Calculated properties

1. TiNi5 in C2/m: PET-OMat-S (machine-learned potential) volume per atom 11.4 Å3/atom
2. A15 IrTi3 in Pm-3n, ε_[001] = -1%, uniaxial: PBEsol volume per atom 15.2 Å3/atom; vs measured: unstrained IrTi3 (Pm-3n): volume 15.64 Å³/atom (diffraction)
3. Hf6PtSn in P-3: r2SCAN volume per atom 20.4 Å3/atom
4. BiCuO2 in Immm: r2SCAN+rVV10 volume per atom 16.2 Å3/atom
5. CuNiPdSi3Y3 in P-6: r2SCAN+rVV10 volume per atom 17.5 Å3/atom
6. Al2BaO6Ti in R-3, R-3 ordering, 67% unlike pairs: rigid-ion Morse (force field) volume per atom 13.7 Å3/atom
7. C3HfSi2 in P3m1, under an applied pressure of 6 GPa: MACE-MPA-0 (machine-learned potential) volume per atom 11.9 Å3/atom
8. CdHg4MgS6 in Cm, ε_[100] = -0.8%, uniaxial: HSE06 volume per atom 25.3 Å3/atom
9. silver yttrium double molybdate (YAgMo2O8) in P-3m1: r2SCAN+rVV10 volume per atom 16.4 Å3/atom
10. Cu2GeTe4Zn in Aem2: PBEsol volume per atom 26.8 Å3/atom
11. F8IO2Sb in P2_1/c, under an applied pressure of 2 GPa: r2SCAN+D3(BJ)-ATM volume per atom 12.5 Å3/atom; vs measured: F8IO2Sb (P21/c) at ambient pressure: volume 14.60 Å³/atom (diffraction)
12. orthorhombic tridymite (silicon(IV) oxide) in C222_1: N12 volume per atom 16.0 Å3/atom; vs measured: volume 15.08 Å³/atom (diffraction)
13. Sn2S in P63/mmc: r2SCAN volume per atom 24.4 Å3/atom
14. Al3HfPd4 in R-3m, biaxially strained by -2% in the (0001) plane: PBEsol volume per atom 14.9 Å3/atom
15. Ag4Ni in Immm: EAM (force field) volume per atom 16.1 Å3/atom
16. Sr4In3Al in Pmm2: r2SCAN volume per atom 34.8 Å3/atom
17. ordered Ga0.2Al0.8P0.4Sb0.5As0.1 in C2, biaxially strained by -1% in the (001) plane: PBEsol volume per atom 24.5 Å3/atom
18. Si4GeSn3 in P3m1: r2SCAN+D3(BJ) volume per atom 25.5 Å3/atom
19. C6H6IP in P21/m: rVV10 volume per atom 13.1 Å3/atom
20. Al3Pd2 in P6_3/mmc: MS0 volume per atom 16.8 Å3/atom
21. In2AgAu3Sn3 in P3m1: PET-OMat-S (machine-learned potential) volume per atom 24.5 Å3/atom
22. Ge4Si5C3 in Pm, at 4 GPa: GAM volume per atom 15.8 Å3/atom
23. C4Nb6TaW in P3m1, under an applied pressure of 4 GPa: HSE06 volume per atom 13.5 Å3/atom
24. GeNi2Zr in P6_3/mmc, biaxially strained by +2.4% in the (0001) plane: PBEsol volume per atom 14.5 Å3/atom
25. Co2Cr in Cmcm, biaxially strained by +1% in the (001) plane: r2SCAN volume per atom 10.4 Å3/atom
26. ordered Fe2Ga0.5Al2.5 in P4/mmm, alternating spin-up and spin-down (100) planes: PBEsol volume per atom 12.2 Å3/atom
27. C2Hf3N2Ru in R-3m: r2SCAN volume per atom 11.4 Å3/atom
28. Nb3P4 in Immm: optB86b-vdW volume per atom 15.6 Å3/atom
29. Cu3BrI2 in Imm2: GFN1-xTB (tight binding) volume per atom 28.0 Å3/atom
30. GeTiY in P4/nmm: HSE06 volume per atom 20.9 Å3/atom; vs measured: volume 20.85 Å³/atom (diffraction)
31. Ta3Au in Cmmm, at 8 GPa: PET-OMat-S (machine-learned potential) volume per atom 17.3 Å3/atom; vs measured: Ta3Au (Pm-3n) at ambient pressure: volume 17.78 Å³/atom (diffraction)
32. ordered Hf0.5Zr0.5VSe4 in P2/m, under an applied pressure of 1 GPa: r2SCAN+D3(BJ) volume per atom 22.2 Å3/atom